Simulation summary

Crystal & Space group & Case & Theory & Remark & Result & experimental value \\
\hline
V₈LiO₁₆ & P1 & - & r2SCAN+U & - & volume 9.6 Å³ per atom & - \\
Mn₃As₂ & P4/nmm & - & r2SCAN meta-GGA & - & highest magnetic moment on any atom 4.01 Bohr magnetons; magnetization 0.00 T; magnitude of the spin polarisation P at the Fermi energy 0.0 %; magnetic energy difference ΔE = E_other − E_FM (lowest-energy other order) -291 meV per magnetic atom & Mn3As2 (C2/m): ordered moment 4.48 μB (for Mn, give or take 0.13, the largest of four Mn sites, at 3 K, by neutron diffraction, on a powder), saturation moment per atom 0.1938 μB (magnetometry) \\
Pt₅EuH₄ & Cmmm & - & r2SCAN meta-GGA & - & volume 12.5 Å³ per atom & - \\
HgSe & R3̄ & - & r2SCAN with spin-orbit coupling & - & r²SCAN spin-splitting energy ΔE at the VBM 0.000 meV; Rashba parameter at the VBM (r2SCAN) 0.00 eV Å; r2SCAN spin splitting at the conduction band minimum 0.000 meV; r2SCAN Rashba coefficient α_R at the CBM 0.00 eV Å; ΔE_valley (VBM, r2SCAN) 0.000 meV & - \\
Ti₆MnTeO₁₆ & Fmmm & - & r2SCAN+U & the magnetic order is undecided & magnetic moment per atom 0.00 μB/atom & - \\
GaWFe₂ & Fm3̄m & - & r2SCAN meta-GGA & - & volume 12.9 Å³ per atom & - \\
Mg₂AlO₅B & P2/m & - & r2SCAN meta-GGA & - & E_f -2.95 eV atom⁻¹ & - \\
TiSeI & P21/m & bands: r2scan, kelvin: 600 & r2SCAN+DMFT on the frontier bands at 600 K, paramagnetic & - & E_g from paramagnetic frontier-band DMFT 0.0 eV; mass renormalization m*/m_DFT from DMFT on the frontier bands 1.4; long-time local moment m_z (frontier-band DMFT, PM phase) 0.3 Bohr magnetons & - \\